Computed values

GeAs2Te4 (R-3m, rhombohedral) was studied in rVV10, where its mean atomic volume equals 29.2 A^3/atom. Within BEEF-vdW, InAl4P4N (R3m) is found to have a mean atomic volume of 19.8 A^3/atom. Within DFT (LDA), barium bismuth telluride (BaBi2Te4) (R-3m, rhombohedral) is found to have a mean atomic volume of 35.3 A^3/atom. InGaO3 II was studied in DFT-r2SCAN, where its mean atomic volume equals 11.5 A^3/atom. Experimentally, it has a volume of 11.42 Å³/atom (diffraction). Within rVV10, CS2 (carbon disulfide) (Pa-3, cubic) is found to have a mean atomic volume of 25.6 A^3/atom. SiSn (P3m1, trigonal) was studied in DFT-HSE06, where its mean atomic volume equals 27.1 A^3/atom. Within rev-vdW-DF2, Pb3GeSi6 (R3m, rhombohedral) is found to have a mean atomic volume of 27.0 A^3/atom. Within MS0, Al5As2Sb3 (I-4m2) is found to have a mean atomic volume of 27.0 A^3/atom. Within DFT-HSE06, MgHfN2 (R-3m) (at 2.5 GPa) is found to have a mean atomic volume of 10.9 A^3/atom. Within r2SCAN+rVV10, TlCdFBr2 (P21/m, monoclinic) (-1% (001) biaxial strain) is found to have a mean atomic volume of 26.5 A^3/atom. GaBNAs (P-6m2) (at 0.5 GPa) was studied in HSE06+D3, where its mean atomic volume equals 16.2 A^3/atom. Within DFT (LDA), RbLiZnS2 (C2/c) is found to have a mean atomic volume of 20.8 A^3/atom. Within DFT (LDA), beryllium zinc selenide (BeZnSe2) (R-3m, rhombohedral) is found to have a mean atomic volume of 16.0 A^3/atom. Within DFT-PBEsol, CdMg2ZnSeTe3 (Amm2, orthorhombic) is found to have a mean atomic volume of 30.4 A^3/atom. tin aluminum selenide (SnAlSe) (P4/nmm, tetragonal) was studied in MACE-MPA-0 (machine-learned potential), where its mean atomic volume equals 23.4 A^3/atom. Ti6NbV2Zn3 intermetallic (Cmmm, orthorhombic) was studied in SG4, where its mean atomic volume equals 15.3 A^3/atom.